DFT results

We ran GGA-PBEsol on Ta2Ti2GeSi [P4mm] (+2.25% shear strain between [110] and [001]) and found that its density of states within about 0.2 eV of the Fermi level is 0.555 states/eV per atom, its energy relative to the unstrained cell is 1.999 meV/atom and its shear stress is 1.863 GPa.
When AgCuCdSiSe4 [I-4] (+1.2% uniaxial strain along [110]) is calculated with SevenNet-0 (machine-learned potential) (remark: without LO-TO splitting), the highest zone-center phonon frequency is 363 cm-1.
We ran GGA-PBEsol on monoclinic Hg2Ge2P3Bi [C2, No. 5] and found that its density is 7.137 g/cm³, its mean distance to the nearest neighbour is 2.441 Å, its lattice constant a is 12.70 Å, its lattice constant b is 5.836 Å, its lattice constant c is 5.969 Å and its β of the conventional cell is 116.8 °.
When cubic RhAl3 [Pm-3n, No. 223] is calculated with PET-OMat-S (machine-learned potential), the lowest optical phonon at the zone centre (negative if imaginary) is 133.5 cm⁻¹.
As measured, unstrained NiSi2 (Fm-3m) has a volume of 13.17 Å³/atom (diffraction). When fluorite-type NiSi2 ((110)-plane biaxial strain: +2.25%) is calculated with optPBE-vdW, the volume is 14 Å³/atom.
We ran GGA-PBEsol on beta-Si3N4 and found that its lowest optical phonon at the zone centre (negative if imaginary) is 173.9 cm⁻¹.
We ran r²SCAN on tetragonal CaIn2Se4 [I422, No. 97] and found that its lattice constant a is 7.657 Å, its lattice constant c is 6.685 Å, its density is 4.963 g/cm³ and its mean distance to the nearest neighbour is 2.699 Å.
We ran HSE on ZrTiW2Si2 [P4mm] and found that its calculated band gap is 0.0 eV.